First-principles data

[HSE06] FeRbCs2F6 (space group Fm-3m): volume per atom = 20 Å3/atom
[r2SCAN] Mo7W5 (space group C2/m): volume per atom = 16 Å3/atom
[PET-OMat-S (machine-learned potential)] FeSeS (space group P2/m): volume per atom = 15 Å3/atom
[PBEsol] Ba2SrCaTi4O12 (space group I4mm): volume per atom = 12 Å3/atom
[PBEsol] inverse perovskite PbBa3O: volume per atom = 32 Å3/atom; vs experimental value: volume 32.54 Å³/atom (diffraction)
[PBEsol] Pd2Cr5V (space group P-4m2): volume per atom = 12 Å3/atom
[SevenNet-0 (machine-learned potential)] In2Ni6N (space group Fm-3m): volume per atom = 12 Å3/atom
[PBEsol] Co2Rh2Mo3Ta (space group Fmm2): volume per atom = 14 Å3/atom